Calculated properties

| formula | space group | system | functional | volume [Å³ per atom] | expt. |
|---|---|---|---|---|---|
| RhCaN | P42/mmc | - | HSE | 16 | - |
| Ca3MgCu2 | P4/mmm | +0.5% biaxial strain in the (100) plane | HSE | 26 | - |
| CuGeAsSe | R3m | - | r2SCAN+rVV10 | 21 | - |
| HgCu2Zr | Fm-3m | - | PET-MAD-S 1.6 (machine-learned potential) | 16 | - |
| NbTiY2Si2 | P-4m2 | - | optB88-vdW | 21 | - |
| rutile GeO2 | P42/mnm | +1% biaxial strain in the (110) plane | rigid-ion Morse (force field) | 10 | unstrained GeO2 (P42/mnm): volume = 9.22 Å³/atom (diffraction) |
| Ga5NP3As | R3m | - | r²SCAN | 19 | - |
| Hg3K6O | C2/m | - | GGA-PBEsol | 36 | - |
| W2HfN | P4/nmm | - | HSE | 14 | - |
| La4Sb2S3 | P-3m1 | - | PET-OMAD-S+D3(BJ) (machine-learned potential) | 30 | - |
| BaSrY4O8 | F-43m | - | SevenNet-l3i5 (machine-learned potential) | 18 | - |
| GaBa2Si3 | Pmm2 | - | PET-OMAD-S (machine-learned potential) | 25 | - |
| Ga2Mg | C2/c | - | GGA-PBEsol | 18 | Ga2Mg (P63/mmc): volume = 19.01 Å³/atom (diffraction) |
| MoWZr2 | P4mm | - | r2SCAN+SOC | 19 | - |
| GeSi4C5 | Cm | - | HSE | 11 | - |
| NiFe2Ti3 | P4/mmm | - | vdW-DF2 | 14 | - |
| GaPdLaSi | R3m | - | GGA-PBEsol | 20 | - |
| Sn3Ca2 | Immm | - | r²SCAN | 30 | - |
| Pt2LaMgP2 | P-3m1 | - | GGA-PBEsol | 18 | - |
| Nb2Se | P4/nmm | - | optB88-vdW | 20 | Nb2Se (C2/m): volume = 18.51 Å³/atom (diffraction) |
| InAl2Y6Zn3 | Immm | - | PET-OMat-S (machine-learned potential) | 24 | - |
| HfWS3Se | P3m1 | - | vdW-DF-cx | 20 | - |
| SrCaO2 | P4/mmm | - | MS-B86bl | 16 | - |
| tetradymite (Te2Bi2S) | R-3m | - | HSE06+D3 | 31 | volume = 32.48 Å³/atom (diffraction) |
| indium monotelluride | R-3m | - | r2SCAN+D3(BJ) | 36 | InTe (Fm-3m): volume = 29.22 Å³/atom (diffraction) |
| manganese aluminum boride MAB phase | - | - | GGA-PBEsol | 9 | volume = 9.35 Å³/atom (diffraction) |
| Mg5S3Se2 | Cm | - | MACE-MPA-0 (machine-learned potential) | 25 | - |
| ZnMg3O4 | Pm-3m | at 20 GPa | PBEsol+U | 9 | - |
| Al5As4Sb | I-4 | - | r²SCAN | 24 | - |
| Sr2PbS3 | P-3m1 | - | r2SCAN+D3(BJ) | 27 | - |
| CuTa5 | Cmmm | - | r2SCAN+D3(BJ)-ATM | 17 | - |
| AgRh2Sc3 | P4/mmm | - | rev-vdW-DF2 | 18 | - |